Simulation summary

TeSeO4 in Cc | r²SCAN+rVV10 | E$_{form}$ -0.95 eV per atom
orthorhombic Pb$_{2}$HfO$_{4}$ in Pbam | r²SCAN+rVV10 | net spin moment 0.00 μ_B/atom
triclinic Ni$_{3}$HfO$_{5}$ in P$\bar{1}$ | r²SCAN+U | mass density 7.78 g/cm³ | formation energy with respect to competing phases 45 meV per atom
orthorhombic MoBr$_{3}$ in Fddd | r²SCAN+U+rVV10 | atomic volume 29.1 Å3/atom [experimental value: MoBr3 (Pmmn): volume 28.53 Å³/atom (diffraction)]